Calculated properties

AgCd2AlTe4 (space group I-42m)
functional: r2SCAN
net spin moment: 0.00 μ_B/atom

InGa₇O₁₂ (space group P-1)
functional: r2SCAN
mass density: 6.04 g cm⁻³
energy above the convex hull of competing phases: 7 meV/atom
cohesive energy per atom: 4.87 eV atom⁻¹

Li₄GaGe (space group P6/mmm)
functional: r2SCAN
G: 33 GPa
elastic modulus (E): 78 GPa

Cu₂BeSnS₄ (space group I-42m)
functional: HSE06
calculated smallest direct band-gap energy Eg,dir: 1.17 eV

Ti24Al6BC18 (space group P-62m), no spin
functional: r2SCAN
cell volume per atom: 11.9 Å³/atom

Cd₂SnGeP₄ (space group I-4)
functional: r2SCAN
cell volume per atom: 24.0 Å³/atom

La12Y11GaO24(O2)12 (space group Cm)
functional: r2SCAN
net spin moment: 0.00 μ_B/atom

Sr₃Pt₂Zn (space group Pnma)
functional: PBEsol
E_form: -0.63 eV atom⁻¹

V₈GaC₄ (space group C2/m), Co as a dilute alloying solute
functional: r2SCAN
solution energy of Co: 0.54 eV
enthalpy of solution of Co at saturation: 0.70 eV
change in crystal volume on incorporating a single cobalt impurity: -2.5 Å^3

CuNiPdO₄ (space group Imma), (101)-oriented surface
functional: r2SCAN
work function: 4.61 eV

NbGeSb (space group P4/nmm)
functional: r2SCAN
cell volume per atom: 19.1 Å³/atom

SrAcIn (space group P63/mmc)
functional: r2SCAN
mass density: 6.35 g cm⁻³
energy above the convex hull of competing phases: -27 meV/atom
cohesive energy per atom: 3.04 eV atom⁻¹
density of states at the Fermi level: 0.12 per eV per atom

rock-salt ZrC (space group Fm-3m), (100) surface
functional: r2SCAN
remark: on (100), N next to Zr, H to C and Zr
activation barrier Ea for NH₃(ads) dissociation calculated with the r2SCAN functional: 0.87 eV
dissociative adsorption barrier of gas-phase NH₃ (r2SCAN): 0.09 eV
TS energy for NH₃ bond scission calculated with the r2SCAN meta-GGA: 0.09 eV

ZnAlPSe (space group R3m), substitutional germanium impurity at the phosphorus site
functional: r²SCAN, against HSE06's band edges
energy of the defect's acceptor level (E_VBM = 0): 1.04 eV
deepest defect transition level, from the nearer of the VBM and CBM: 1.04 eV

K2Mg2ZnO4 (space group C2/c)
functional: r2SCAN
cell volume per atom: 14.6 Å³/atom

Ga₄SnSb₂Se (space group I-42m)
functional: r²SCAN+rVV10, without spin-orbit coupling, over all directions
effective mass of electrons: 0.05 m₀

HfTaSe4 (space group C2/m)
functional: r²SCAN+D4
E_form: -1.20 eV atom⁻¹

Li₄Cu₃Mn₃Sn₂O₁₆ (space group Cm)
functional: r2SCAN
cell volume per atom: 10.0 Å³/atom

Cu2BeGeTe4 (space group I-4), neutral Cu vacancy, Cu-rich
functional: r²SCAN+rVV10
E_form: 0.18 eV

Ni4In (space group I4/m)
functional: r2SCAN
B0: 170 GPa

Cr3Si (space group Pm-3n)
functional: r2SCAN
cell volume per atom: 11.5 Å³/atom
observed: volume = 11.81 Å³/atom (diffraction)

SbB₃O₆ (space group C2), (11-1)-oriented surface
functional: r²SCAN+rVV10
surface energy σ: 0.87 J m⁻²

Zr3AsO (space group Cmcm)
functional: r2SCAN
net spin moment: 0.00 μ_B/atom

Heusler Co₂TiGa, (110)-oriented surface
functional: r2SCAN
remark: on (110), N next to Ti, H to Co and Ti
activation barrier Ea for NH₃(ads) dissociation calculated with the r2SCAN functional: 0.75 eV
TS energy for NH₃ bond scission calculated with the r2SCAN meta-GGA: -0.385 eV